[r²SCAN] tetragonal O3PbTi, biaxially strained by -1% in the (001) plane: average volume per atom = 13.3 Å3/atom; vs expt.: unstrained O3PbTi (P4mm): volume = 12.63 Å³/atom (diffraction)
[GGA-PBE] Cr7Ge2Zn6 (space group Fd-3m): lattice constant a = 12.11 Å
[MACE-MPA-0 (machine-learned potential)] GaIn2O6Sc (space group R3), biaxially strained by +2.4% in the (0001) plane: strain-induced change in total energy = 13.21 meV/atom, average in-plane stress (σxx + σyy)/2 (tensile > 0) = 7.167 GPa
[GGA-PBEsol] Al4CuRu (space group P4/mmm): lattice constant a = 4.265 Å, unit-cell parameter c = 5.396 Å, theoretical density = 4.610 g/cm3, average nearest-neighbour interatomic distance = 2.518 Å, minimum first-shell distance around Ru = 2.515 Å, longest Ru–X distance (X = first-shell neighbor) = 2.698 Å
[PBE+D3(BJ)] 1T-S2V, in the PtS2 lattice: magnetic moment = 0.38 Bohr magnetons per atom
[PBE+SOC] Ge2SSe, freestanding sheet: VBM depth below vacuum = 4.74 eV
[EAM (force field)] hexagonal Mg2Ni, biaxially strained by -0.75% in the (10-10) plane: strain-induced change in total energy = 0.511 meV/atom, average in-plane stress (σxx + σyy)/2 (tensile > 0) = -0.579 GPa
[MACE-MPA-0 (machine-learned potential)] MgZnSi2O6 (space group R3), +0.5% biaxial strain in the (10-10) plane: strain-induced change in total energy = 0.478 meV/atom, average in-plane stress (σxx + σyy)/2 (tensile > 0) = 1.664 GPa